First-principles data

Within r²SCAN+D3(BJ), MoNbSe3Te (No. 44) is found to have a V/N of 22.6 Å³ per atom.
Within DFT (PBEsol), ThNF (R-3m) is found to have a V/N of 15.3 Å³ per atom.
CuAuPd4 (No. 123) was studied in r2SCAN meta-GGA, where its V/N equals 14.8 Å³ per atom.
SrGeV2O8 (No. 12) was studied in DFT (PBEsol), where its V/N equals 13.8 Å³ per atom.
As measured, InCu2Mn (Fm-3m) has a volume of 14.80 Å³/atom (diffraction). Within DFT (PBEsol), full-Heusler InCu2Mn is found to have a V/N of 14.1 Å³ per atom.
Within GFN1-xTB (tight binding), VTi3N2 (No. 74) is found to have a V/N of 10.9 Å³ per atom.
Within r2SCAN meta-GGA, Sn4Au3 (No. 12) is found to have a V/N of 24.0 Å³ per atom.
In experiments on ZnPo (F-43m), the volume is 31.39 Å³/atom (diffraction). Within DFT (PBEsol), ZnPo (No. 216) is found to have a V/N of 31.0 Å³ per atom.
NbV7B8 (C2) was studied in HSE06 hybrid DFT, where its V/N equals 9.1 Å³ per atom.
InMn7Ti (No. 44) was studied in MACE-MPA-0 (machine-learned potential) (remark: doubtful: it relaxed to a cell whose proportions differ from the given one's by over 8%), where its V/N equals 12.6 Å³ per atom.
ordered Sn0.125Ge0.625Si0.25 (No. 82) was studied in GFN1-xTB (tight binding), where its V/N equals 24.4 Å³ per atom.
RhIr2CoY2 (No. 12) was studied in MACE-MPA-0 (machine-learned potential), where its V/N equals 17.6 Å³ per atom.
Measurements on Ir3W (P63/mmc) find a volume of 14.35 Å³/atom (diffraction). Ir3W (No. 221) was studied in SOGGA, where its V/N equals 14.2 Å³ per atom.
Within rVV10, Cu2CrS4 (P-42m) is found to have a V/N of 20.5 Å³ per atom.
Pd3Al (Pm-3m) was studied in MACE-MPA-0 (machine-learned potential), where its V/N equals 15.0 Å³ per atom.
Within PET-OMAD-S (machine-learned potential), InAl2N3 (Cm) is found to have a V/N of 12.1 Å³ per atom.
Within DFT-LDA, ordered BaHf0.5Zr0.5O3 (No. 225) is found to have a V/N of 14.2 Å³ per atom.
SnCd2S2Se (No. 156) was studied in r²SCAN+D3(BJ), where its V/N equals 22.2 Å³ per atom.
Within DFT (PBEsol), RaSr2Cd6As6 (P-31m) is found to have a V/N of 26.1 Å³ per atom.
Within DFT (PBEsol), PtPd3Cr (No. 8) is found to have a V/N of 14.3 Å³ per atom.
AlIr8 (No. 139) was studied in DFT (PBEsol), where its V/N equals 14.1 Å³ per atom.
Within DFT (PBEsol), Ni3Ti5 (No. 229) is found to have a V/N of 13.7 Å³ per atom.
PbCa3Ge2O8 (No. 5) was studied in PBEsol0, where its V/N equals 14.1 Å³ per atom.
Within PET-OMat-S (machine-learned potential), SnPb4SeTe4 (No. 107) is found to have a V/N of 34.1 Å³ per atom.
Within PET-MAD-S 1.6 (machine-learned potential), Ti2Pt (I4/mmm) is found to have a V/N of 15.9 Å³ per atom.
Within r2SCAN meta-GGA, Sn2InY2 (No. 127) is found to have a V/N of 27.0 Å³ per atom.
BaSr3Pd4Te4 (C2) was studied in r2SCAN meta-GGA, where its V/N equals 27.9 Å³ per atom.
AgCu3Ni6Ca2 (No. 44) was studied in DFT (PBEsol), where its V/N equals 14.1 Å³ per atom.
Within DFT (PBEsol), GaIn2N3 (Cc) is found to have a V/N of 14.0 Å³ per atom.
In the lab, VCl3 (R-3) shows a volume of 22.62 Å³/atom (diffraction). VCl3 (R-3) was studied in rev-vdW-DF2, where its V/N equals 21.8 Å³ per atom.
Within PET-OMat-S (machine-learned potential), Sn4Rh5CoSc4 (No. 6) is found to have a V/N of 18.3 Å³ per atom.
Mo4Ta4Nb (No. 44) was studied in r²SCAN+D3(BJ), where its V/N equals 16.6 Å³ per atom.